Simulation summary

Ag by PBEsol (remark: doubtful) -> elastic constant C11 144.5 GPa, Poisson's ratio (Hill average) 0.369, longitudinal speed of sound in a polycrystal 3.929 km/s; vs expt.: C11 = 122.2 GPa, Poisson's ratio = 0.37 (fcc), longitudinal speed of sound = 3.65 km/s (isotropic)
beta′-CuZn by PET-OMat-S (machine-learned potential) -> volume 13.0 Å³/atom; vs expt.: volume = 12.77 Å³/atom (diffraction)
monoclinic ScGaO3 (C2/m), under biaxial strain of -1.2% in the (010) plane by PBE -> energy relative to the unstrained cell 3.307 meV/atom, mean in-plane stress, positive in tension -3.353 GPa
trigonal MgZnO2 (P3m1), under biaxial strain of +1% in the (0001) plane by PBE -> strain normal to the (0001) plane -1.062 %
monoclinic SnGe2Se3 (Cm), [001]–[010] shear strain: +3% by PBEsol -> mean distance to the nearest neighbour 2.674 Å, shortest distance from Ge to its first shell of neighbours 2.627 Å, longest distance from Ge to its first shell of neighbours 3.154 Å
rhombohedral RuPt (R-3m) by PET-MAD-S 1.6 (machine-learned potential) (remark: without LO-TO splitting) -> top optical phonon 225 cm-1
SrAl2HfO6 (P4/mmm) by SevenNet-l3i5 (machine-learned potential) (remark: without LO-TO splitting) -> top optical phonon 932 cm-1
trigonal ScInGa2O6 (P-3m1) by LAK (remark: doubtful: it includes the strain energy of another functional's geometry) -> energy of formation -2.58 eV/atom
monoclinic Bi2FeAlO6 (C2/m), P = 2 GPa by PBEsol -> lattice constant a 5.439 Å, lattice constant b 5.291 Å, lattice constant c 7.573 Å, density 9.095 g/cm³, mean distance to the nearest neighbour 1.963 Å, shortest distance from Al to its first shell of neighbours 1.872 Å
ZrGeO4 (P2/c) by CHGNet 0.3.0 (machine-learned potential) -> bulk modulus 159 GPa; vs expt.: ZrGeO4 (I41/a): bulk modulus = 238 GPa (high-pressure angle-dispersive powder X-ray diffraction)
hexagonal ZnS, under biaxial strain of +2% in the (0001) plane by Stillinger-Weber (force field) -> volume 20.1 Å³/atom; vs expt.: unstrained ZnS (P63mc): volume = 19.81 Å³/atom (diffraction)
tetragonal Fe2Co2Ni3 (I4mm) by PET-OMat-S (machine-learned potential) -> lowest optical phonon at the zone centre (negative if imaginary) 91.12 cm⁻¹
cubic La2RuBiO6 (Fm-3m) by LDA -> volume 14.0 Å³/atom
orthorhombic AlNbO4 (Pbcn), under biaxial strain of +1.2% in the (001) plane by r2SCAN -> lattice constant a 4.532 Å, lattice constant b 11.43 Å, lattice constant c 4.710 Å, density 5.004 g/cm³, mean distance to the nearest neighbour 1.886 Å, shortest distance from Nb to its first shell of neighbours 1.916 Å
tetragonal MnCoNi6 (P4/mmm) by optB88-vdW -> net moment 1.09 μB/atom
WS2, two-dimensional (2D) nanosheet, biaxially strained in plane by +2% by HSE06@PBE -> electron affinity 3.94 eV
orthorhombic K2CuF4 (Fmmm) by LDA (remark: not the ground state) -> largest spin moment on one atom 0.007 μB
monoclinic In5GaSb6 (C2/m) by r2SCAN (remark: doubtful) -> density of states within about 0.4 eV of the Fermi level 0.515 states/eV per atom
monoclinic AgAsO2 (C2), [001] axis strained by +1.5%, remaining dimensions unchanged by PBEsol (remark: without LO-TO splitting) -> top optical phonon 735 cm-1
monoclinic SrAg4PbO4 (C2), under biaxial strain of +1.5% in the (010) plane by PBE -> calculated smallest direct gap 1.969 eV
orthorhombic TaNb2C3 (Immm), under biaxial strain of +1% in the (001) plane by PBE -> density of states within about 0.2 eV of the Fermi level 0.349 states/eV per atom, energy relative to the unstrained cell 4.447 meV/atom, mean in-plane stress, positive in tension 6.295 GPa
fluorite-type PtAl2 (Fm-3m) by SCAN -> density of states within about 0.2 eV of the Fermi level 0.372 states/eV per atom, mean Fermi velocity 10.36 10⁵ m/s
GeSi5N8 (I-4) by r2SCAN+D3(BJ)-ATM -> mean electronic relative permittivity 4.516, long-wavelength refractive index (mean over directions) 2.125, birefringence (extraordinary less ordinary index) 0.002
monoclinic PbGeSe3 (Cm) by PBE0 -> calculated band gap 0.61 eV
B1 PbSe by PET-MAD-S 1.6 (machine-learned potential) -> bulk modulus 48 GPa; vs expt.: bulk modulus = 48.5 GPa
tetragonal Cd2SSe (P4/mmm) by PBEsol -> volume 21.1 Å³/atom
tetragonal AuTlTe2 (I-4m2), under biaxial strain of -1.5% in the (001) plane by PBEsol -> lowest optical phonon at the zone centre (negative if imaginary) 40.72 cm⁻¹
orthorhombic Sc2InAl2N5 (Immm), P = 1.5 GPa by PBEsol -> longest distance from N to its first shell of neighbours 2.269 Å, change in volume -0.679 %
tetragonal ZrO2, uniaxial strain ∥ [110]: +3% by GW (G₀W₀@PBE) -> calculated smallest direct gap 5.346 eV; vs expt.: ZrO2 (tetragonal, P42/nmc): smallest direct gap = 5.87 eV (film, nanostructure, 5 nm layers in Al2O3 nanolaminate, Al2O3 absorption subtracted, optical transmission and reflection)
rhombohedral AuGaSeTe (R3m), under biaxial strain of +0.5% in the (0001) plane by AM05 -> volume 28.4 Å³/atom
cubic Cu2O (Pn-3m) by rigid-ion Morse (force field) -> lowest optical phonon at the zone centre (negative if imaginary) -32.33 cm⁻¹
trigonal ScSe (P-3m1), under biaxial strain of -2% in the (0001) plane by LDA -> density of states within about 0.4 eV of the Fermi level 0.463 states/eV per atom